Calculated properties

Q: What does PBE+U give for sarcopside Fe₃P₂O₈?
A: The lattice constant a is 6.121 Å, the lattice constant b is 4.862 Å, the lattice constant c is 10.58 Å and the β of the conventional cell is 90.50 °.
In experiments on it, a = 6.029, b = 4.787, c = 10.442 Å (295 K, diffraction, on the paper's own axes).

Task: estimate the GGA-PBEsol result for Al₅As₂Sb₃ (I4̄m2, no. 119) (+0.5% biaxial strain in the (001) plane).
Answer: lattice constant a 4.250 Å, lattice constant c 29.66 Å, density 4.031 g/cm³, mean distance to the nearest neighbour 2.567 Å, shortest distance from Sb to its first shell of neighbours 2.644 Å and longest distance from Sb to its first shell of neighbours 2.646 Å

Q: What does GGA-PBEsol give for Ru₃AuAlB₇ (Pm, no. 6) (+2% biaxial strain in the (001) plane)?
A: The lattice constant a is 4.109 Å, the lattice constant b is 2.973 Å, the lattice constant c is 10.05 Å, the density is 8.184 g/cm³, the mean distance to the nearest neighbour is 1.987 Å and the shortest distance from B to its first shell of neighbours is 1.763 Å.

Q: What does rev-vdW-DF2 give for Pb₅Ge₃O₈ (Cm, no. 8) (-1% biaxial strain in the (010) plane)?
A: The lattice constant a is 4.941 Å, the lattice constant b is 4.896 Å, the lattice constant c is 23.09 Å, the density is 8.216 g/cm³, the mean distance to the nearest neighbour is 2.108 Å and the shortest distance from Ge to its first shell of neighbours is 1.894 Å.

Q: What does GGA-PBEsol give for SnSi₇C₈ (Pm, no. 6)?
A: The lattice constant a is 5.441 Å, the lattice constant b is 3.137 Å, the lattice constant c is 10.29 Å, the density is 3.889 g/cm³, the mean distance to the nearest neighbour is 1.894 Å and the β of the conventional cell is 90.01 °.

Task: estimate the GGA-PBEsol result for Na₄AgAlSn₂ (C2/m, no. 12) (+1% uniaxial strain along [001]).
Answer: lattice constant a 7.814 Å, lattice constant b 9.532 Å, lattice constant c 5.609 Å, density 3.693 g/cm³, mean distance to the nearest neighbour 2.957 Å and shortest distance from Ag to its first shell of neighbours 2.762 Å

Task: estimate the GGA-PBE result for Ti₂CN (P3m1, no. 156) (+1.2% uniaxial strain along [0001]).
Answer: lattice constant a 3.029 Å, lattice constant c 15.06 Å, density 5.070 g/cm³, mean distance to the nearest neighbour 2.138 Å, shortest distance from Ti to its first shell of neighbours 2.125 Å and longest distance from Ti to its first shell of neighbours 2.181 Å

Q: What does GGA-PBEsol give for NbWMo (P3m1, no. 156) (-3% biaxial strain in the (0001) plane)?
A: The lattice constant a is 4.349 Å, the lattice constant c is 2.866 Å, the density is 13.18 g/cm³, the mean distance to the nearest neighbour is 2.681 Å, the shortest distance from Mo to its first shell of neighbours is 2.680 Å and the longest distance from Mo to its first shell of neighbours is 2.866 Å.

Task: estimate the GGA-PBE result for ZrSiO4 (F-43m).
Answer: lattice constant a 8.293 Å, density 2.135 g/cm³ and mean distance to the nearest neighbour 1.689 Å
Experimentally, ZrSiO4 (phase not stated) has a density of 4.56 g/cm³ (tetragonal).

Task: estimate the GGA-PBE result for In₃Ga₃WO₁₂ (R3, no. 146).
Answer: lattice constant a 9.464 Å, lattice constant c 8.648 Å, density 6.903 g/cm³ and mean distance to the nearest neighbour 1.966 Å

Task: estimate the GGA-PBEsol result for WSiC₂ (P3m1, no. 156) (at 4 GPa).
Answer: lattice constant a 3.079 Å, lattice constant c 21.95 Å, density 8.698 g/cm³, mean distance to the nearest neighbour 1.930 Å, shortest distance from Si to its first shell of neighbours 1.876 Å and longest distance from Si to its first shell of neighbours 1.899 Å

Q: What does DFT-LDA give for a freestanding sheet of MoReS₄?
A: The lattice constant a is 3.065 Å, the lattice constant b is 5.427 Å, the mean distance to the nearest neighbour is 2.373 Å and the height between the outermost atoms is 3.294 Å.

Task: estimate the GGA-PBEsol result for MgCd2ZnO4 (Amm2).
Answer: lattice constant a 3.374 Å, lattice constant b 6.730 Å, lattice constant c 9.802 Å, density 5.649 g/cm³ and mean distance to the nearest neighbour 2.034 Å

Task: estimate the rev-vdW-DF2 result for zinc oxide (P4/mmm, no. 123) (-1% biaxial strain in the (001) plane).
Answer: lattice constant a 2.812 Å, density 4.793 g/cm³, mean distance to the nearest neighbour 1.989 Å, shortest distance from O to its first shell of neighbours 1.989 Å and longest distance from O to its first shell of neighbours 1.989 Å
Measurements on unstrained ZnO (P63mc) find a density of 5.61 g/cm³ (theoretical density).

Task: estimate the r2SCAN meta-GGA result for Si₄GeCSn₂ (Cm, no. 8) (-0.75% biaxial strain in the (001) plane).
Answer: lattice constant a 14.36 Å, lattice constant b 3.839 Å, lattice constant c 6.728 Å, density 4.370 g/cm³, mean distance to the nearest neighbour 2.200 Å and shortest distance from C to its first shell of neighbours 1.928 Å

Task: estimate the GGA-PBE result for 6H-silicon carbide.
Answer: lattice constant a 3.100 Å, lattice constant c 15.21 Å, density 3.156 g/cm³, mean distance to the nearest neighbour 1.898 Å and shortest distance from Si to another atom 1.897 Å
Measurements on SiC (P63mc) find a = 3.081, c = 15.11 Å (6H, ceramic, X-ray diffraction) and a density of 3.21 g/cm³ (6H).

Q: What does GGA-PBEsol give for SrIn₂P₂ (P6₃/mmc, no. 194)?
A: The lattice constant a is 4.092 Å, the lattice constant c is 17.74 Å, the density is 4.895 g/cm³ and the mean distance to the nearest neighbour is 2.704 Å.
Experiment gives it a = 4.095, c = 17.812 Å (hexagonal layered, single crystal, quoted from earlier crystal growth work).

Q: What does GGA-PBEsol give for HfZrSnGeO₈ (Pm, no. 6) (-1% uniaxial strain along [001])?
A: The lattice constant a is 4.740 Å, the lattice constant b is 3.157 Å, the lattice constant c is 9.347 Å, the density is 6.995 g/cm³, the mean distance to the nearest neighbour is 1.996 Å and the shortest distance from Hf to its first shell of neighbours is 2.052 Å.

Q: What does GGA-PBE give for In₂GaAlS₆ (P6̄m2, no. 187) (at 2 GPa)?
A: The lattice constant a is 3.963 Å, the lattice constant c is 15.37 Å, the density is 4.120 g/cm³, the mean distance to the nearest neighbour is 2.439 Å, the shortest distance from Ga to its first shell of neighbours is 2.288 Å and the longest distance from Ga to its first shell of neighbours is 2.515 Å.

Task: estimate the GGA-PBE result for AlTaO4 (Pbcn) (-3% biaxial strain in the (100) plane).
Answer: lattice constant a 4.637 Å, lattice constant b 11.05 Å, lattice constant c 4.661 Å, density 7.562 g/cm³, mean distance to the nearest neighbour 1.877 Å and shortest distance from Al to its first shell of neighbours 1.861 Å
When AlTaO4 (Pbcn) is measured, a = 4.473, b = 11.308, c = 4.775 Å (diffraction, on the paper's own axes). When unstrained AlTaO4 (alumotantite, Pbcn) is measured, the density is 7.47 g/cm³.

Task: estimate the GGA-PBEsol result for orthorhombic ZnGeN2 (Pna21).
Answer: lattice constant a 5.459 Å, lattice constant b 6.420 Å, lattice constant c 5.197 Å, density 6.054 g/cm³, mean distance to the nearest neighbour 1.906 Å and shortest distance from Ge to its first shell of neighbours 1.867 Å
As measured, it has a = 5.454, b = 6.441, c = 5.194 Å (diffraction, on the paper's own axes).

Q: What does GGA-PBE give for La₂NiO₄ (Fmmm, no. 69)?
A: The lattice constant a is 5.498 Å, the lattice constant b is 5.501 Å, the lattice constant c is 12.55 Å, the density is 7.010 g/cm³, the mean distance to the nearest neighbour is 2.138 Å and the shortest distance from La to its first shell of neighbours is 2.333 Å.
Measurements on it find a density of 7.02 g/cm³ (powder, 298 K, from literature cell parameters, X-ray density).

Task: estimate the DFT-LDA result for Ni4SiGe3 (Pmn21) (+2% uniaxial strain along [001]).
Answer: lattice constant a 3.317 Å, lattice constant b 10.51 Å, lattice constant c 5.750 Å, density 7.969 g/cm³, mean distance to the nearest neighbour 2.290 Å and shortest distance from Ni to its first shell of neighbours 2.244 Å

Task: estimate the GGA-PBE result for SrPbZrTiO₆ (Pmm2, no. 25) (-1.5% uniaxial strain along [001]).
Answer: lattice constant a 5.701 Å, lattice constant b 5.725 Å, lattice constant c 4.224 Å, density 6.384 g/cm³, mean distance to the nearest neighbour 2.073 Å and shortest distance from Zr to its first shell of neighbours 2.013 Å